compound  space group  system  theory  mean atomic volume [A^3/atom]  lab value
ordered Ga0.5Al0.25In0.25P0.25As0.75  #25  (2,2) superlattice  MACE-MPA-0 (machine-learned potential)  24.3  -
GeLa2PTe2Y2  #65  (1,1) superlattice  hybrid DFT (HSE06)  29.2  -
AgHfPdRh  #47  -  SCAN  15.7  -
GeRu  #221  -  DFT (PBEsol)  13.5  -
AuBaMg2Zn  #107  -  HSEsol+SOC  25.1  -
HfZrRh2Pd2Ag2  Pmmm  2 + 2 superlattice  DFT (r2SCAN)  16.1  -
fcc cobalt  -  -  DFT (LDA)  10.1  volume = 11.13 Å³/atom (291 K, diffraction)
ordered RhSn0.5Si0.5S  #4  (2,2) superlattice  MACE-MPA-0 (machine-learned potential)  17.6  -
NbAsP  P2/c  2 + 2 superlattice  PET-MAD-S 1.6 (machine-learned potential)  17.3  -
Pt2Cu3Au3  P2/m  1 + 1 superlattice  EAM (force field)  14.4  -
As2GeIn2P2Zn  #42  (1,1) superlattice  PET-MAD-S 1.6 (machine-learned potential)  24.1  -
Hf3Nb3Sn2  #148  (2,2) superlattice  DFT (r2SCAN)  20.1  -
Ba2CI2NP  #8  -  DFT (r2SCAN)  34.6  -
Co4CuNiRu6  #156  (1,1) superlattice  MACE-MPA-0 (machine-learned potential)  12.7  -
P2ScZr3  #107  -  PET-OMAD-S (machine-learned potential)  18.0  -
ordered Hf0.5Zr0.5CuGa  #187  (2,2) superlattice  OFR2  15.9  -
As4GeIn2Zn  #121  -  hybrid DFT (HSE06)  25.5  -
Au2Cd2ScY  #99  (4,4) superlattice  DFT (PBEsol)  20.3  -
AgGaSeS  Pmm2  3 + 3 superlattice  DFT (r2SCAN)  23.1  -
Au2Ba2In  #71  -  DFT (PBEsol)  29.3  -
AgTa  #67  -  DFT (r2SCAN)  17.6  -
GeLa2Lu2OSi  #123  (2,2) superlattice  HSE12s  23.4  -
LiPSSe  #6  -  DFT (PBEsol)  18.5  -
ordered SrAgBiSe1.5S1.5  #6  (1,1) superlattice  DFT (PBEsol)  25.2  -
rocksalt lead sulphide  -  -  DFT (LDA)  24.9  volume = 25.98 Å³/atom (200 K, diffraction)
CZn2  #225  -  DFT (LDA)  10.8  -
ordered Sr0.5Ca0.5Pt2Sb2  #129  (2,2) superlattice  DFT (r2SCAN)  23.1  -
GeIrPdSiTi2  #4  (2,2) superlattice  DFT (r2SCAN)  15.0  -
Ti (titanium)  #191  -  DFT (r2SCAN)  17.0  Ti (P63/mmc): volume = 17.64 Å³/atom (diffraction)
MgGeSbAs  I212121  3 + 3 superlattice  SG4  27.4  -
ordered GaP0.5As0.5  #8  -  DFT (PBEsol)  21.3  -
BaFeLa2  #160  -  DFT (PBEsol)  33.5  -